First-principles data

| Compound | Space group | System | Functional | Remark | Result | experimental value |
|---|---|---|---|---|---|---|
| In₂Al₂As₃Bi | Pmm2 | - | PET-OMat-S (machine-learned potential) | - | lowest zone-center optical phonon frequency (negative if imaginary) 34.18 1/cm; mean κ_lat (T = 300 K) 6.103 W m-1 K-1; κ_l,avg (300 K, no isotope scattering) 6.108 W m-1 K-1 | - |
| lithium thorium bromide (Li₂ThBr₆) | P3̄1m | - | SCAN | doubtful: it includes the strain energy of another functional's geometry | E_form -1.98 eV per atom | - |
| tin telluride (SnTe₂) | P3̄m1 | - | rVV10 | without LO-TO splitting | highest phonon wavenumber at q = 0 (without LO–TO splitting) 129 1/cm | - |
| Pt₃Pd₂Cu intermetallic | P3̄m1 | - | r2SCAN meta-GGA | - | E_form -0.09 eV per atom | - |
| Ba₂MgInZn₂Ga₄ | C222 | (001) in-plane biaxial strain of -1% | r²SCAN+rVV10+SOC | - | V/N 23.0 A^3/atom | - |
| potassium oxide (KO) | P4₂/mnm | - | DFT (PBEsol) | - | calculated electronic band gap 1.81 eV | - |
| TaNbRh4Al6 | I4/mmm | - | HISS | - | DOS within ~0.4 eV of E_F 0.252 states/eV per atom | - |
| wurtzite AlN | P63mc | - | DD-r²SCANH | - | calculated smallest direct gap 6.553 eV | band gap = 6.2 eV (adamantine, 300 K) |
| SnMo₂S₅Se | Cm | - | rVV10 | - | lowest zone-center optical phonon frequency (negative if imaginary) 73.19 1/cm | - |
| ordered Na₀.₅Li₀.₅SnCl₃ | R3 | - | r2SCAN meta-GGA | - | compression modulus 10 GPa | - |
| strontium silver gold oxide (Sr₂AgAuO₄) | C2/m | - | r2SCAN meta-GGA | doubtful | ε_∞ (isotropic average) 8.182; static refractive index n(0) averaged over directions 2.861 | - |
| orthorhombic tridymite (SiO₂) | C222₁ | (100) in-plane biaxial strain of +1% | DFT (PBEsol) | - | V/N 15.7 A^3/atom | unstrained SiO2 (C2221): volume = 15.08 Å³/atom (diffraction) |
| AlCu intermetallic | P6/mmm | +2.4% strain applied along the [11̄00] axis | TM | - | V/N 14.8 A^3/atom | unstrained AlCu (C2/m): volume = 14.03 Å³/atom (diffraction) |
| thorium osmium hydride (ThOsH₆) | R3̄m | at a pressure of 2 GPa | DFT (PBEsol) | - | static relative permittivity 39.1 | - |
| Al₃CuNi₂ intermetallic | Imma | - | r2SCAN meta-GGA | - | calculated electronic band gap 0.00 eV | - |
| molybdenum selenide (MoSe₂) | P6₃mc | - | rVV10 | - | lowest zone-center optical phonon frequency (negative if imaginary) 25.83 1/cm | - |
| 2H-SnS₂ | P3̄m1 | (0001) in-plane biaxial strain of -4.5% | rev-vdW-DF2 | doubtful: two programs disagree under rev-vdW-DF2 | κ_L along the c axis at 300 K 1.891 W m-1 K-1 | SnS2 (P-3m1): thermal conductivity = 3.45 W/(m K) (nanostructure, 16 nm, in the basal plane, 295 K, microfabricated thermoelectric measurement platform) |
| Zn2AsBr | P-4m2 | - | DD-RSH-CAM | - | calculated smallest direct gap 2.369 eV | - |
| Ni₂AuIn intermetallic | P4/mmm | - | SCAN | - | V/N 14.0 A^3/atom | - |
| Bi3SbSeTe5 | Cm | - | rVV10 | - | modulus of rigidity (Hill average) 19.30 GPa; isotropic Young's modulus in the Voigt–Reuss–Hill (VRH) scheme 48.64 GPa; maximum zone-centre phonon frequency ω_max of the modelled cell 145.4 1/cm; Sb₄SeTe₅–Bi₄SeTe₅ mixing energy (C2/m endmembers as reference) 2.814 meV/atom; Poisson's ratio (Voigt–Reuss–Hill average) 0.260 | - |
| ordered Mg₀.₂Cd₀.₈Se₀.₄Te₀.₆ | R3m | - | OFR2 | - | V/N 31.5 A^3/atom | - |
| ordered Zn₀.₇₅Mg₀.₂₅ | P6₃/mmc | - | DFT-LDA | - | DOS within ~0.2 eV of E_F 0.243 states/eV per atom | - |
| cadmium tin zinc telluride (CdSnZn₂Te₄) | C2/m | (010) in-plane biaxial strain of +3% | r2SCAN meta-GGA | - | DOS within ~0.2 eV of E_F 0.149 states/eV per atom; E_strain 13.00 meV/atom; average in-plane stress (σ_xx + σ_yy)/2 (tensile > 0) 2.514 GPa | - |
| TlPF₆ | R3̄m | (0001) in-plane biaxial strain of +1.6% | DFT (PBEsol) | doubtful: two programs disagree under PBEsol | V/N 15.4 A^3/atom | unstrained TlPF6 (Pa-3): volume = 15.64 Å³/atom (diffraction) |
| CuAlCOCl₄ | P1̄ | uniaxial strain ∥ [100]: +1%, transverse dimensions constant | r²SCAN+D3(BJ) | - | lowest zone-center optical phonon frequency (negative if imaginary) 31.43 1/cm | - |
| hafnium tin oxide (HfSn₃O₈) | I4̄2m | - | PET-OMat-S (machine-learned potential) | doubtful: the cell and its end members may not have kept one structure | HfO₂–SnO₂ mixing energy (P42/nmc endmembers as reference) -4.237 meV/atom | - |
| Ga₄SnSb₂Se | I4̄2m | - | r2SCAN meta-GGA | - | lowest zone-center optical phonon frequency (negative if imaginary) 57.41 1/cm; mean κ_lat (T = 300 K) 9.787 W m-1 K-1; lattice thermal conductivity κ_⊥ (normal to c) at 300 K 10.21 W m-1 K-1; κ_L along the c axis at 300 K 8.934 W m-1 K-1; κ_l,avg (300 K, no isotope scattering) 9.975 W m-1 K-1 | - |
| Ir₂Mg₃ intermetallic | P3̄m1 | - | PET-OMat-S (machine-learned potential) | - | E_form -0.16 eV per atom | - |
| manganese lead silicide (Mn₁₀PbSi) | C2/m | - | BLYP | - | DOS within ~0.4 eV of E_F 1.204 states/eV per atom; spin polarization ratio near the Fermi energy -19.20 %; highest spin moment of any atom 3.430 μB | - |
| molybdenum phosphide (Mo₂P₃) | P6̄m2 | - | HSE12s | - | calculated electronic band gap 0.00 eV | - |
| HfRuIrSi2 | I-4m2 | - | PBEsol+SOC | - | DOS within ~0.2 eV of E_F 0.386 states/eV per atom | - |
| Mn₃Mo intermetallic | Immm | (001) in-plane biaxial strain of -0.8% | WC | - | DOS within ~0.2 eV of E_F 1.298 states/eV per atom; mean carrier speed at the Fermi energy 2.489 10⁵ m/s; spin polarization ratio near the Fermi energy 49.17 %; highest spin moment of any atom 1.567 μB | - |